Within r2SCAN meta-GGA, hcp gold (remark: doubtful) is found to have a ⟨dNN⟩ of 2.901 angstrom. Within r2SCAN meta-GGA, LiBiCr4O8 (space group Imm2) is found to have a max. atomic spin moment ms of 2.816 μB. Within DFT (PBE), γ-molybdenum monocarbide is found to have an electronic density of states near the Fermi level (within about 0.2 eV) of 0.216 states/eV per atom and an average vF of 5.504 10⁵ m/s. Within DFT (PBEsol), CuNi2O4 (space group Fd-3m) is found to have a max. atomic spin moment ms of 0.320 μB. InGaPAs (space group R3m) was studied in DFT (PBE), where its crystal density equals 4.795 g/cm3, its ⟨dNN⟩ equals 2.506 angstrom, its unit-cell parameter a equals 4.131 angstrom, its unit-cell edge length c equals 20.41 angstrom and its average Ga-site bond length (4 nearest neighbors) equals 2.487 angstrom. LiNbS3 (space group R3c) (-4.5% biaxial strain in (0001), no Poisson relaxation) was studied in r2SCAN meta-GGA, where its average electron effective mass equals 0.65 m0. When CuAlO2 (R-3m) is measured, the volume is 10.04 Å³/atom (diffraction). CuAlO2 (space group I-42d) was studied in DFT (PBEsol), where its atomic volume equals 10.9 Å3/atom. GeSc2Se2Te2 (space group I-4m2) was studied in WC, where its atomic volume equals 25.7 Å3/atom. Within revTPSS, CsCu2Br3 (space group Cmcm) (on the lattice of CsCu2Cl3) is found to have an average electron effective mass of 0.34 m0. HgCdSeTe (space group P3m1) was studied in DFT-LDA, where its lowest optical phonon frequency at Γ (imaginary shown as negative) equals 21.57 cm-1. fluorite-type LuH2 (space group Fm-3m) was studied in WC, where its electronic density of states near the Fermi level (within about 0.2 eV) equals 0.193 states/eV per atom and its average vF equals 7.165 10⁵ m/s. ScAlN2 (space group R-3m) was studied in DFT (PBEsol) (remark: without LO-TO splitting), where its maximum zone-center phonon frequency (no LO-TO splitting) equals 681 cm-1. LuIn3 (space group Pm-3m) was studied in DFT (PBEsol), where its bulk modulus B0 equals 63 GPa. Within r2SCAN meta-GGA, BaFe2HfO6 (space group R-3c) is found to have a max. atomic spin moment ms of 4.070 μB. In5P2As3 (space group R3m) was studied in GFN1-xTB (tight binding), where its atomic volume equals 27.4 Å3/atom. Ca2AgSn (space group Amm2) (+2.4% biaxial strain in the (100) plane, other dimensions held) was studied in revPBE, where its strain energy equals 7.671 meV/atom and its average of the two in-plane principal stresses (tension taken as positive) equals 1.701 GPa.